Calculations on Fe₂W Laves phase with r²SCAN (remark: doubtful: it includes the strain energy of another functional's geometry) yield a ΔEf of 0.18 eV per atom.
With GGA-PBEsol, we obtain for B3P2As (space group Cm) a hole conductivity effective mass (directional harmonic mean) of 0.338 m_e.
With GGA-PBEsol, we obtain for Al₃As₂P (space group Imm2) (uniaxially strained by -1% along [010]) a largest Al–ligand distance in the first coordination shell of 2.448 Å and a mean ε_trans of 0.258 %.
Calculations on C₄SiSn₃ (space group P4̄3m) (ε_biax = +1.5% in the (001) plane) with GGA-PBEsol yield a calculated energy band gap of 1.47 eV.
With GGA-PBE, we obtain for AgCdO₄P (space group Cmcm) (ε_biax = -1% in the (001) plane) a strain energy of 1.211 meV/atom and an average in-plane normal stress (+ tensile, − compressive) of -1.470 GPa.
Calculations on In₃N₄Sc (space group R3m) with HSE yield a calculated energy band gap of 1.34 eV.
As measured, unstrained CaS (Fm-3m) has a highest zone-centre phonon of 229 cm⁻¹ (single crystal, infrared reflection). Calculations on rock-salt CaS (space group Fm-3m) (+2.4% biaxial strain in the (111) plane) with GGA-PBE (remark: without LO-TO splitting) yield a highest-frequency Γ mode without LO–TO splitting of 200 cm⁻¹.
As measured, unstrained Cu (Fm-3m) has a volume of 11.60 Å³/atom (diffraction). Calculations on Cu (ε_biax = +3% in the (110) plane) with r²SCAN yield a mean atomic volume of 12.0 A^3/atom.
With GGA-PBEsol, we obtain for AgCl₆Cs₂Sb double perovskite (ε_biax = +2% in the (110) plane) a density ρ of 3.911 g/cm³, a ⟨dNN⟩ of 2.848 Å, a shortest Cs–neighbor distance in the first coordination shell of 3.661 Å, a largest Cs–ligand distance in the first coordination shell of 3.810 Å and a perpendicular strain ε⊥ along the (110) normal of -2.010 %.
With GGA-PBE, we obtain for LaLuO₃ (space group P2₁/m) a CBM effective mass of 1.48 m_e.
Calculations on B₄CrFe (space group P6̄m2) (uniaxially strained by -2% along [11̄00]) with GGA-PBEsol yield a mean atomic volume of 7.6 A^3/atom.
With PET-OMat-S (machine-learned potential), we obtain for As₃RbZn₄ (space group P4/mmm) (+1.5% biaxial (001) strain at constant perpendicular cell length) a strain energy of 2.990 meV/atom and an average in-plane normal stress (+ tensile, − compressive) of 1.312 GPa.
With PBE+U, we obtain for F₄FeMg (space group Cmmm) (uniaxially strained by -1.5% along [001]) a mean atomic volume of 11.9 A^3/atom.
With GGA-PBEsol, we obtain for FeMn₂Ni₃ (space group Pmmm) an a of 2.434 Å, a b of 3.562 Å, a length of lattice vector c of 7.314 Å, a density ρ of 8.953 g/cm³, a ⟨dNN⟩ of 2.420 Å and a shortest Fe–neighbor distance in the first coordination shell of 2.434 Å.
With GGA-PBEsol, we obtain for Pb2TeS (space group Fmmm) (at 4 GPa) a mean atomic volume of 25.4 A^3/atom.
With DFT-LDA, we obtain for CaS₂Sr (space group R3̄m) a ΔEf of -2.32 eV per atom.
Calculations on Al₃CuIrNi (space group Cmcm) with WC (remark: doubtful: it includes the strain energy of another functional's geometry) yield a ΔEf of -0.44 eV per atom.
With GGA-PBEsol, we obtain for HfO₆Pb₂Ti (space group Pmm2) (uniaxially strained by -2% along [010]) a hole conductivity effective mass (directional harmonic mean) of 0.471 m_e, a strain energy of 3.605 meV/atom and a stress along the uniaxial loading direction (positive for tension) of -4.155 GPa.
Calculations on YSc2N3 (space group P-3m1) (+2% uniaxial strain along [0001]) with PET-OMat-S+D3(BJ) (machine-learned potential) yield a strain energy of 5.304 meV/atom and a stress along the uniaxial loading direction (positive for tension) of 7.042 GPa.
With GGA-PBE, we obtain for MgZrO3 (space group Pm-3m) a mean atomic volume of 13.8 A^3/atom.
Calculations on MgS₂ (space group P6₃/mmc) with revPBE+D4 yield a lowest zone-center optical phonon frequency (negative if imaginary) of 19.56 cm⁻¹.
Calculations on Pb3Zr2S7 (space group I4/mmm) with GGA-PBEsol yield an a of 4.942 Å, a length of lattice vector c of 24.02 Å, a density ρ of 5.823 g/cm³ and a ⟨dNN⟩ of 2.598 Å.
Calculations on S₆Ti₂Zr (space group P3̄m1) with r2SCAN+D3(BJ) yield a density ρ of 3.454 g/cm³, a ⟨dNN⟩ of 2.469 Å, an a of 3.503 Å, a length of lattice vector c of 17.16 Å and a ⟨dNN⟩ (Ti site, 6-fold coordination) of 2.440 Å.
Calculations on O₃Rb₂Te (space group C2/m) with GGA-PBE yield a ΔEf of -1.35 eV per atom.
With GFN1-xTB (tight binding), we obtain for S₄WZr (space group P6̄m2) (remark: doubtful: it relaxed to a cell whose proportions differ from the given one's by over 8%) a B0 of 58 GPa.
With PET-OMat-S (machine-learned potential), we obtain for half-Heusler TiCoSb (space group F-43m) (+2.4% biaxial strain in the (111) plane) a strain energy of 13.54 meV/atom and an average in-plane normal stress (+ tensile, − compressive) of 5.228 GPa.
Experimentally, Cu3Pd (P4mm) at ambient pressure has a volume of 12.61 Å³/atom (diffraction). Calculations on one-dimensional long-period superstructure Cu₃Pd (space group P4/mmm) (at a pressure of 3 GPa) with PET-OMat-S (machine-learned potential) yield a mean atomic volume of 12.5 A^3/atom.
With MACE-MPA-0+D3(BJ) (machine-learned potential), we obtain for Mo₄S₇Se (space group P3m1) (-1.5% biaxial (0001) strain at constant perpendicular cell length) a strain energy of 9.536 meV/atom and an average in-plane normal stress (+ tensile, − compressive) of -5.894 GPa.
Calculations on Al₂MgO₆Zr (space group P4/mmm) with GGA-PBEsol (remark: doubtful) yield a hole conductivity effective mass (directional harmonic mean) of 0.870 m_e.
With MACE-MPA-0 (machine-learned potential), we obtain for MgO₆Sn₂Zn (space group R3) (ε_biax = +1.5% in the (0001) plane) a mean atomic volume of 12.0 A^3/atom.
With PET-OMAD-S (machine-learned potential), we obtain for YNbO4 (space group P21/c) (-1% biaxial strain in the (100) plane) a strain energy of 2.397 meV/atom and an average in-plane normal stress (+ tensile, − compressive) of -2.974 GPa.
Calculations on Al₁₂Mo₂NbTa (space group Pmmm) with LAK yield an average DOS within approximately ±0.4 eV of the Fermi level of 0.354 states/eV per atom.